Simulation summary

[DFT-PBE] ScInAlN3 [I4mm]: lattice parameter along the a axis = 3.181 angstrom, lattice constant c = 13.26 angstrom, calculated density = 5.664 g/cm3, mean nearest-neighbor separation = 2.089 angstrom
[DFT (r2SCAN)] GeSSe, ultrathin sheet: ionization potential = 5.90 eV
[PET-OMat-S (machine-learned potential)] hexagonal Eu3PBi [P-6m2]: ΔE_f = -0.76 eV atom⁻¹
[DFT (LDA)] 3R-niobium disulfide [R3m]: density of states within about 0.2 eV of the Fermi energy = 0.858 states/eV per atom, Fermi-surface average of v_F = 2.552 10⁵ m/s
[DFT-PBE] TaBiV2O10 [Pm]: ⟨d⟩ from the Bi site to its 6 NNs = 2.123 angstrom
[PW91] tetragonal In2AlP2Sb [I-4m2]: lowest ω_opt(Γ) (< 0 if imaginary) = 44.97 cm-1
[DFT (LDA)] Zn4P2S [P4/mmm]: ΔE_f = -0.03 eV atom⁻¹
[DFT-PBE] L10 NiZn [P4/mmm], +1% uniaxial strain along [110]: lowest ω_opt(Γ) (< 0 if imaginary) = 205.9 cm-1
[DFT-PBE] Co [Fm-3m]: density of states within about 0.2 eV of the Fermi energy = 1.166 states/eV per atom, Fermi-surface average of v_F = 3.767 10⁵ m/s, near-E_F spin polarization = -73.71 %, largest single-site spin moment (m_max) = 1.741 μ_B, shear modulus (VRH average) = 104.7 GPa, modulus of elasticity (Hill average) = 270.2 GPa; vs lab value: Young's modulus = 199.7 GPa (β (fcc), 298 K); Co (P63/mmc): shear modulus = 79 GPa; Co (cubic close-packed (fcc), nanocrystalline, Fm-3m): ordered moment = 1.8 μB (film, 21.6 nm, for Co, 300 K, SQUID magnetometry)
[DFT-PBEsol] cubic CrFeCoZn [F-43m] (remark: doubtful): density of states within about 0.2 eV of the Fermi energy = 1.338 states/eV per atom
[DFT (LDA)] rhombohedral barium titanium sulfide [R3m]: ΔE_f = -1.83 eV atom⁻¹
[CHGNet 0.3.0+D3(BJ) (machine-learned potential)] trigonal TiZrS4 [P-3m1], -2.4% (0001) biaxial strain: mean atomic volume = 19.9 Å3/atom
[DFT-PBEsol] TaSiC2 [P3m1], -1.5% biaxial strain in the (0001) plane: lattice parameter along the a axis = 3.153 angstrom, lattice constant c = 11.04 angstrom, calculated density = 8.141 g/cm3, mean nearest-neighbor separation = 1.953 angstrom, distance from carbon to the closest atom in its first coordination shell = 1.903 angstrom, longest C bond length in the first coordination shell = 2.160 angstrom
[DFT-PBE] cubic CuAlCr4S8 [F-43m], +2% (111) biaxial strain: magnetic moment = 0.85 Bohr magnetons per atom
[vdW-DF-cx] orthorhombic NiSBr [Pmmn]: mean atomic volume = 19.0 Å3/atom
[PBE+D3(BJ)] hexagonal indium monotelluride [P6_3/mmc], uniaxially strained by +1.6% along [11-20]: mean atomic volume = 35.7 Å3/atom; vs lab value: unstrained InTe (Fm-3m): volume = 29.22 Å³/atom (diffraction)
[revPBE] CsCl-type MgY: density of states within about 0.2 eV of the Fermi energy = 1.275 states/eV per atom, Fermi-surface average of v_F = 3.094 10⁵ m/s
[DFT-PBEsol] cubic BaFeO3 [Pm-3m], opposite spins on successive (110) layers: mean atomic volume = 11.8 Å3/atom; vs lab value: BaFeO3 (R3m): volume = 13.08 Å³/atom (293 K, diffraction)
[DFT (LDA)] tetragonal ZrTiN2 [P4/mmm]: ΔE_f = -2.33 eV atom⁻¹
[DFT-PBE] monoclinic Mg5ZnO6 [C2/m], -2% (001) biaxial strain: computed VBM–CBM gap = 3.58 eV
[AM05] tetragonal PTO (remark: doubtful: it relaxed to a cell whose proportions differ from the given one's by over 8%): mean atomic volume = 13.3 Å3/atom; vs lab value: volume = 12.62 Å³/atom (298 K, diffraction)
[DFT-PBEsol] trigonal lanthanum lutetium oxide [P3m1]: lowest ω_opt(Γ) (< 0 if imaginary) = 99.62 cm-1, average high-frequency dielectric constant = 4.779, polarization-averaged long-wavelength refractive index = 2.186, optical birefringence (extraordinary minus ordinary) = -0.034
[DFT-PBE] orthorhombic copper(II) sulfate [Pmn2_1]: calculated density = 3.354 g/cm3, mean nearest-neighbor separation = 1.579 angstrom, lattice parameter along the a axis = 5.258 angstrom, b lattice parameter = 6.105 angstrom, lattice constant c = 4.922 angstrom, ⟨d⟩ from the Cu site to its 6 NNs = 2.168 angstrom; vs lab value: CuSO4 (chalcocyanite, Pnma): density = 3.902 g/cm³ (synthetic, from X-ray cell)
[AM05] tetragonal NaLiSc2Te4 [P4/mmm]: computed VBM–CBM gap = 0.00 eV